At the r²SCAN+U level, lithium iron dioxide [Imma] shows a volume per atom of 9 Å³ per atom.
At the PBE level, CaHfK2Te4 [P2/m] shows a volume per atom of 35 Å³ per atom.
According to DD-r²SCANH, beryllium tetrafluoroborate [Cc] has a calculated energy gap of 15.9 eV.
According to r²SCAN+rVV10, B2F2O3Pb [P-3] has a volume per atom of 11 Å³ per atom.
At the PBE level, L12 Pd3Pt [Pm-3m] shows a calculated energy gap of 0.0 eV.
According to r²SCAN, FeMnSe3Tl [C222_1] has a calculated direct band gap of 0.88 eV.
At the r²SCAN level, GaIr2Nb2Sb [I-42d] shows a formation energy per atom of -0.7 eV per atom.
According to HSE06 with spin-orbit coupling, K2YCuSb2 [P-4m2] has a calculated energy gap of 1.6 eV.
At the HSE06 level, Cs2BiCl5 [C2/m] shows a calculated energy gap of 4.6 eV.
At the r²SCAN level, Cs2Se4W [Fd-3m] shows a formation energy per atom of -0.9 eV per atom.
At the r²SCAN+rVV10 level, AuNaSe2 [P2_1/c] shows a ρ_calc of 6.66 g/cc, a formation energy with respect to competing phases of -45 meV/atom and a cohesive energy of 3.17 eV per atom.
According to rev-vdW-DF2, monoclinic indium(II) selenide [C2/m] has a formation energy per atom of -0.5 eV per atom. In experiments on InSe (rhombohedral, R3m), the formation enthalpy is -0.6115 eV/atom (298 K).
According to r²SCAN+U, Fe2Cr3O8 [P4332] has a ρ_calc of 4.69 g/cc, a formation energy with respect to competing phases of 41 meV/atom and a DOS at EF of 0.43 per eV per atom.
At the PBE level, ErB3O6 [P21] (remark: 4f moments left out) shows a net magnetic moment μ of 0.0 μB/atom.
At the r²SCAN level, In3GaS4 [Cm] shows a net magnetic moment μ of 0.0 μB/atom.
At the r²SCAN level, MgNiP [F-43m] shows a formation energy per atom of -0.5 eV per atom.
At the r²SCAN level, CoNiSi2W2 [Ama2] shows a modulus of rigidity (G) of 166 GPa and a Young modulus of 419 GPa.
According to HSE06 with 15% exact exchange, MoNa3O5Sc [C2/m] (share: 15) has an Eg (HSE06, α = 15%) of 1.10 eV.
According to PBE, As3Fe3MnSr [P4/nmm] has a net magnetic moment μ of 0.0 μB/atom.
At the r²SCAN level, Fe2Mn7Sb8 [P3m1] shows a formation energy per atom of -0.1 eV per atom.
At the r²SCAN+U+rVV10 level, dititanium trioxide [C2/c] shows a volume per atom of 11 Å³ per atom. Measurements on Ti2O3 (R-3c) find a volume of 10.53 Å³/atom (diffraction).
At the r²SCAN+D4 level, Nb3I8 [P3m1] shows a formation energy per atom of -0.7 eV per atom.
At the r²SCAN level, Au4In [P21/m] shows a volume per atom of 18 Å³ per atom.
According to HSE06, Cs2MnO2 [I4/mmm] has a calculated energy gap of 2.1 eV.